Computed values

Calculations on Pb2CdSe2Te (Immm) with optB86b-vdW (remark: doubtful: it includes the strain energy of another functional's geometry) yield a formation energy from the elements of -0.45 eV per atom. With DFT (PBEsol), we obtain for a Nb2Ru5Ti3(101) slab (P4/mmm, No. 123) (12.0 Å film) a workfunction of 3.79 eV. Calculations on the (010) surface of RhPt2Ge4 (C2/m) (5.0 Å film) with WC yield an average DOS within approximately ±0.2 eV of the Fermi level of 0.476 states/eV per atom. Calculations on AlCuDy (P-62m, No. 189) with HSE06 hybrid DFT yield an average DOS within approximately ±0.2 eV of the Fermi level of 0.452 states/eV per atom, a spin polarization ratio near the Fermi energy of -3.51 % and a maximum spin magnetic moment on a single atom of 5.092 Bohr magnetons. With DFT (PBEsol), we obtain for Si substituting for Ga in Cu2MnGaSe4 (I-42m) (1 in 4) an average DOS within approximately ±0.4 eV of the Fermi level of 0.319 states/eV per atom, a spin polarization ratio near the Fermi energy of 68.29 %, a total spin moment per cell of 17 Bohr magnetons and a maximum spin magnetic moment on a single atom of 3.949 Bohr magnetons. Calculations on a (10-10) film of In3Ir2Mg3Pd (about 13 Å thick (on the ordered crystal's own axes), with Al for the outermost In) with HSE06 hybrid DFT yield an average DOS within approximately ±0.2 eV of the Fermi level of 0.329 states/eV per atom. Calculations on the (100) surface of NbW (P4/nmm) (11.3 Å film) with MACE-MPA-0 (machine-learned potential) yield a specific surface energy of 2.61 J/m². With HSE06 hybrid DFT, we obtain for the Pt_Mo defect in A15 GeMo3 (1 in 24) an average DOS within approximately ±0.4 eV of the Fermi level of 0.434 states/eV per atom. With r²SCAN0, we obtain for the neutral V_Ge defect (site 2 of 2) in GeSi5 (R3, No. 146) (48-atom cell) (remark: doubtful) a theoretical largest eigenvalue gap in the neighborhood of the Fermi level of 1.075 eV, a theoretical energy separation between the highest filled and lowest empty states of 1.075 eV and a total spin moment per cell of 0.000 Bohr magnetons. Calculations on TaNb3AsP3 (C2) with r2SCAN meta-GGA yield a unit-cell edge length a of 4.763 Å, a unit cell dimension b of 11.50 Å, a lattice parameter c of 4.759 Å and a lattice parameter β (conventional cell) of 90.31 deg. Calculations on PbS5Sr4 (I4/mmm, No. 139) with DFT (PBEsol) yield an incompressibility of 55 GPa. With rev-vdW-DF2, we obtain for the (100) surface of sodium cyanamide (Na2CN2) (C2/m, No. 12) (11.8 Å film) a CBM depth below vacuum of 2.06 eV. Calculations on the neutral S_i defect in B2S5Sr2 (P1, No. 1) (36-atom cell) with HSE06 hybrid DFT yield a theoretical largest eigenvalue gap in the neighborhood of the Fermi level of 3.598 eV and a theoretical energy separation between the highest filled and lowest empty states of 3.598 eV. With DFT (PBEsol), we obtain for O8Sc2V3 (C2/m, No. 12) an average DOS within approximately ±0.4 eV of the Fermi level of 0.474 states/eV per atom, a spin polarization ratio near the Fermi energy of 69.24 % and a maximum spin magnetic moment on a single atom of 1.369 Bohr magnetons. Calculations on Au4Cu4In (I4/m, No. 87) with r2SCAN meta-GGA yield an average DOS within approximately ±0.2 eV of the Fermi level of 0.235 states/eV per atom. Calculations on the Se_B defect in AuBNi3Y (P-31m, No. 162) (1 in 6) with r2SCAN meta-GGA yield an average DOS within approximately ±0.4 eV of the Fermi level of 0.480 states/eV per atom. Calculations on Mo3V2 (R-3m, No. 166) with PET-OMAD-S (machine-learned potential) yield a modulus of rigidity (Hill average) of 72.12 GPa, a VRH Young's modulus of 195.5 GPa, an elastic stiffness c11 of 314.8 GPa, an elastic stiffness c12 of 171.3 GPa, an elastic stiffness c13 of 190.3 GPa and an elastic stiffness c33 of 294.4 GPa. Calculations on a LaNbOP(100) slab (P4/nmm, No. 129) (10.0 Å film) with DFT (PBEsol) yield a workfunction of 3.45 eV. With N12, we obtain for a MoV8(101) slab (I4/mmm, No. 139) (5.6 Å film) an average DOS within approximately ±0.2 eV of the Fermi level of 1.549 states/eV per atom. With DFT (PBEsol), we obtain for ordered MgSn0.5Ge1.5O3 (Cm, No. 8) (remark: doubtful: the cell and its end members may not have kept one structure) a mixing energy relative to MgSn2O3 and MgGe2O3 in the C2/m structure of 12.34 meV/atom. With rev-vdW-DF2, we obtain for a Hf3MnZr2(100) slab (Cmmm, No. 65) (9.7 Å film) an average DOS within approximately ±0.2 eV of the Fermi level of 1.344 states/eV per atom. With HSE06 hybrid DFT, we obtain for a BaInPdSn2(100) slab (I4mm, No. 107) (7.3 Å film) a theoretical electronic band gap of 0.00 eV. With HSE06 hybrid DFT, we obtain for Au substituting for Pb in pyrite-type PbO2 (Pa-3) (1 in 8) a theoretical energy separation between the highest filled and lowest empty states of 0.000 eV. When SrTiO3 (cubic perovskite, Pm-3m) is measured, the ionisation energy is 7.5 eV ((001) face, photoelectron spectroscopy). Calculations on the (010) surface of strontium titanium oxide (SrTiO3) (P21/m, No. 11) (5.8 Å film) with HSE12s yield an ionization energy of 6.32 eV. Calculations on the La_Ba defect (13-fold site) in Ba5GaSi2 (Fmmm, No. 69) (1 in 20) with DFT (PBEsol) yield an average DOS within approximately ±0.4 eV of the Fermi level of 0.886 states/eV per atom. With HSE06 hybrid DFT, we obtain for C substituting for N in HfMoN (P3m1) (1 in 9) (remark: doubtful: it includes the strain energy of another functional's geometry) a substitution energy E_sub of 0.58 eV. With DFT (PBEsol), we obtain for the neutral V_Ti defect in AlFe2Ti (P4/mmm, No. 123) (32-atom cell, from the pure elements) a defect formation energy of 4.40 eV. Calculations on an InMgSc3(110) slab (Cmcm, No. 63) (9.1 Å film) with DFT (PBEsol) yield an average DOS within approximately ±0.2 eV of the Fermi level of 1.504 states/eV per atom. Calculations on zirconium diselenide (ZrSe2) (R-3m, No. 166) with r²SCAN+D3(BJ)-ATM yield a formation energy from the elements of -1.57 eV per atom. With HSE06+D3, we obtain for ordered MoS0.5SeTe0.5 (Cm, No. 8) a volume per atom of 20.8 A^3/atom. Calculations on the (010) surface of bismuth trioxide (Bi2O3) (Pbcn, No. 60) (7.8 Å film) with DFT (PBEsol) yield a specific surface energy of 0.27 J/m². When Bi2OS2 (P4/nmm) is measured, a = 3.961, c = 13.802 Å (tetragonal layered, CeOBiS2 type, 300 K, synchrotron powder XRD). Calculations on Bi2OS2 (P4/nmm) with r²SCAN+D3(BJ) yield a unit-cell edge length a of 3.946 Å, a lattice parameter c of 13.90 Å, a density ρ of 7.639 g cm⁻³, an average nearest-neighbor distance ⟨dNN⟩ of 2.498 Å and an avg. distance from Bi to its 4 NNs of 2.537 Å.